First-principles data

Q: What does r2SCAN+rVV10 give for Pb2HfNbO6 in P4/mmm?
A: The density of electronic states g(E) within roughly 0.2 eV on either side of the Fermi level is 0.387 states/eV per atom.

Q: What does SevenNet-0 (machine-learned potential) give for ScAl$_2$N$_3$ in Cm (uniaxially strained by -1.2% along [100])?
A: The volume is 11.8 Å³/atom.

Q: What does HSE06 give for a 2D sheet of SnSe$_2$?
A: The calculated minimum direct band gap is 1.868 eV.

Task: estimate the GGA-PBEsol result for SnSi$_2$ in P6/mmm.
Answer: ρ 5.013 g/cc, average nearest-neighbor distance 2.651 Å, cell parameter a 4.223 Å, cell length c 3.751 Å and shortest distance between tin and a neighbouring atom 3.076 Å

Task: estimate the revPBE result for Ge$_2$SbGaTe$_5$ in P3m1 (+1.5% (0001) biaxial strain) (remark: doubtful).
Answer: density of electronic states g(E) within roughly 0.2 eV on either side of the Fermi level 0.232 states/eV per atom

Q: What does r2SCAN+rVV10 give for a 2D sheet of HfVS$_4$?
A: The net magnetic moment μ is 0.17 μB/atom.

Q: What does Stillinger-Weber (force field) give for wurtzite CdTe (biaxially strained by -3% in the (0001) plane, cell otherwise fixed)?
A: The strain-induced change in total energy is 13.73 meV/atom and the mean in-plane normal stress in the tension-positive convention is -2.248 GPa.

Task: estimate the GGA-PBEsol result for Hf$_3$P$_2$S$_3$ in P$\bar{6}$2m (biaxially strained by -4.5% in the (0001) plane, cell otherwise fixed).
Answer: calculated band-gap energy 0.00 eV

Task: estimate the GGA-PBEsol result for MgCdGa$_4$O$_8$ in F$\bar{4}$3m.
Answer: arithmetic mean of the Voigt and Reuss shear moduli 64.56 GPa, E$_{VRH}$ 172.3 GPa, second-order elastic constant C$_{11}$ 222.7 GPa, second-order elastic constant C$_{12}$ 149.1 GPa and second-order elastic constant C$_{44}$ 94.04 GPa

Q: What does GGA-PBE give for FeNiO$_2$ in Fd$\bar{3}$m (remark: not the ground state)?
A: The volume is 9.5 Å³/atom.

Q: What does GGA-PBEsol give for ZrTiC$_2$ in R$\bar{3}$m?
A: The ρ is 5.971 g/cc, the average nearest-neighbor distance is 2.223 Å, the cell parameter a is 3.184 Å, the cell length c is 15.50 Å and the shortest distance between titanium and a neighbouring atom is 2.199 Å.

Q: What does GGA-PBEsol give for Sn$_2$SeS in P4/mmm?
A: The heat of formation is -0.44 eV atom⁻¹.

Task: estimate the PET-OMAD-S+D3(BJ) (machine-learned potential) result for Ga$_5$AlP$_3$As$_3$ in Pm (+2.4% (010) biaxial strain).
Answer: strain-induced change in total energy 11.46 meV/atom and mean in-plane normal stress in the tension-positive convention 3.622 GPa

Task: estimate the r2SCAN+rVV10 result for PbGeCTe in P3m1.
Answer: density of electronic states g(E) within roughly 0.2 eV on either side of the Fermi level 0.224 states/eV per atom and ⟨v$_F$⟩ 13.06 10⁵ m/s

Task: estimate the PET-OMat-S (machine-learned potential) result for GaAlAsSb in R3m (+1.6% biaxial strain in the (0001) plane).
Answer: volume 27.7 Å³/atom

Task: estimate the AM05 result for HfTiO$_4$ in P$\bar{4}$m2.
Answer: calculated minimum direct band gap 2.398 eV

Q: What does GGA-PBE give for TaCu in C2/m (+1% biaxial strain in the (010) plane)?
A: The volume is 15.7 Å³/atom.

Task: estimate the LDA result for MgCdS$_2$ in R$\bar{3}$m (+1.5% (0001) biaxial strain).
Answer: electron effective mass 0.26 m₀

Task: estimate the r²SCAN result for RbNa$_2$FeO$_3$ in Pnma.
Answer: largest atomic spin magnetic moment 3.850 Bohr magnetons

Q: What does GGA-PBE give for BaLaInO$_4$ in I4mm?
A: The harmonic average of the effective mass of holes over crystal directions is 0.953 m₀.

Q: What does GGA-PBEsol give for MgHgZnTe$_3$ in Pm?
A: The ρ is 5.853 g/cc and the average nearest-neighbor distance is 2.709 Å.

Q: What does PET-OMAD-S (machine-learned potential) give for NbNi in P4/nmm (external pressure of 7.5 GPa)?
A: The volume is 13.6 Å³/atom.

Q: What does PET-OMat-S (machine-learned potential) give for LiCuBi in F$\bar{4}$3m?
A: The lowest ω$_{opt}$(Γ) (< 0 if imaginary) is 110.0 1/cm.

Task: estimate the GGA-PBE result for GaAlP$_2$ in P3m1 (uniaxially strained by -1.5% along [11$\bar{2}$0]) (remark: without LO-TO splitting).
Answer: highest optical phonon frequency at Γ 438 1/cm

Q: What does GGA-PBEsol give for 2H-GeC?
A: The calculated band-gap energy is 2.27 eV.

Task: estimate the LDA result for Na$_2$VNbO$_6$ in Fm$\bar{3}$m (remark: doubtful).
Answer: electron effective mass 0.37 m₀

Q: What does PBEsol0 give for Ba$_3$In$_2$O$_6$ in I4/mmm (-0.8% (100) biaxial strain)?
A: The calculated band-gap energy is 2.95 eV.
When unstrained Ba3In2O6 (tetragonal, I4/mmm) is measured, the band gap is 2.8 eV (powder).

Task: estimate the PET-OMat-S (machine-learned potential) result for Ni$_5$CoSi$_2$Ge in Amm2.
Answer: volume 11.3 Å³/atom

Task: estimate the PET-MAD-S 1.6 (machine-learned potential) result for TaSnSi8C10 in R3m.
Answer: heat of formation -0.10 eV atom⁻¹

Q: What does GGA-PBEsol give for a sheet of FeCoO4 (+2% biaxial strain in its plane)?
A: The work function is 7.35 eV.

Q: What does PET-OMat-S (machine-learned potential) give for TiMoPt$_4$ in F$\bar{4}$3m (remark: without LO-TO splitting)?
A: The highest optical phonon frequency at Γ is 294 1/cm.

Task: estimate the GGA-PBE result for Nb2CN in Imma.
Answer: maximum distance from C to its first-shell neighbors 2.227 Å